Simulation summary

HSE06@PBE run on hexagonal BN in P-6m2, ultrathin sheet, 4-layer-thick film finished: calculated smallest direct gap = 5.837 eV [expt.: BN (hexagonal layered, P63/mmc): smallest direct gap 6.36 eV (film, 300 K, photocurrent excitation spectroscopy)]
DFT-LDA run on orthorhombic ordered Zr0.75Ti0.25Se2 in Pmm2 finished: calculated smallest direct gap = 0.525 eV
GGA-PBE run on monoclinic ordered Zr0.5Ti0.5O2 in P21 finished: calculated smallest direct gap = 2.664 eV [expt.: Zr0.5Ti0.5O2 (alloy, Pbcn): band gap 3.65 eV (diffuse reflectance at room temperature)]
GGA-PBE run on rock salt NaCl (001) in Fm-3m, d_slab = 11.2 Å finished: calculated smallest direct gap = 4.999 eV [expt.: bulk NaCl (cubic, Fm-3m): band gap 8.8 eV]
WC run on zinc blende AlP (110) in F-43m, d_slab = 11.7 Å finished: calculated smallest direct gap = 1.650 eV [expt.: bulk AlP (F-43m): smallest direct gap 3.6 eV (298 K, at zone centre)]
HSE run on rhombohedral Al4C3 (11-20), d_slab = 8.4 Å finished: calculated smallest direct gap = 1.893 eV
PBE0@PBE run on tetragonal ordered Mg0.5Zn0.5O (101) in I41/amd, d_slab = 7.7 Å finished: calculated smallest direct gap = 4.288 eV [expt.: Mg0.5Zn0.5O (alloy, P63mc): band gap 4.5 eV (film)]
HSE06@PBE run on beta-Ga2O3 (100), d_slab = 17.9 Å finished: calculated smallest direct gap = 3.965 eV [expt.: bulk Ga2O3 (β, C2/m): smallest direct gap 4.9 eV (ARPES)]
GGA-PBEsol run on trigonal ordered Hg0.25Cd0.5Zn0.25O (11-20) in P3m1, d_slab = 8.7 Å finished: calculated smallest direct gap = 0.621 eV
r²SCAN run on InAl2AsSb2 in Cm, (010) surface, 8.7 Å film finished: calculated smallest direct gap = 1.368 eV
PBE+D3 run on β-Si3N4 finished: calculated smallest direct gap = 4.465 eV [expt.: Si3N4 (cubic spinel, Fd-3m): band gap 4.8 eV (powder, soft X-ray absorption and emission spectroscopy)]
HSE06@PBE run on monoclinic SnPtS2Se2 in Pm, ultrathin sheet, 2-layer-thick film finished: calculated smallest direct gap = 1.748 eV